First-principles data

Cu2HgPbTe4 [I-42m] was studied in PET-MAD-S 1.6 (machine-learned potential), where its volume equals 31.4 A^3/atom.

Within DFT-PBEsol, PtBi2 [P31m] (-4.5% biaxial strain in the (0001) plane) is found to have a volume of 24.8 A^3/atom. In experiments on unstrained PtBi2 (Pa-3), the volume is 25.09 Å³/atom (diffraction).

Within r²SCAN+rVV10, PtMoTe4 [P2/m] is found to have a volume of 26.0 A^3/atom.

Within DFT-PBE, W4N3 [I4/mmm] (at 2 GPa) is found to have a volume of 11.2 A^3/atom.

Within DFT-PBE, orthorhombic zinc germanium nitride [Pna2_1] is found to have a volume of 11.7 A^3/atom. When ZnGeN2 (Pna21) is measured, the volume is 11.40 Å³/atom (diffraction).

Within DFT (r2SCAN), rock-salt potassium bromide [Fm-3m] (at 2 GPa) is found to have a volume of 32.7 A^3/atom. When KBr (Fm-3m) at ambient pressure is measured, the volume is 35.94 Å³/atom (diffraction).

C15 ZrFe2 was studied in DFT-PBE, where its volume equals 14.8 A^3/atom. In the lab, it shows a volume of 14.83 Å³/atom (diffraction).

Within vdW-DF, PdNiSi2 [Pmn21] is found to have a volume of 14.5 A^3/atom.

SnSi3C4 [P-43m] (-0.5% uniaxial strain along [111]) was studied in DFT-PBE, where its volume equals 11.8 A^3/atom.

Within DFT-PBE, KRbAu2 [Fm-3m] (-1.6% biaxial strain in the (001) plane) is found to have a volume of 34.1 A^3/atom.

Mg2SSe [P-4m2] (+1.2% biaxial strain in the (001) plane) was studied in DFT (LDA), where its volume equals 23.6 A^3/atom.

In3GaPSb3 [Pmm2] (+3.6% uniaxial strain along [001]) was studied in r²SCAN+rVV10, where its volume equals 31.1 A^3/atom.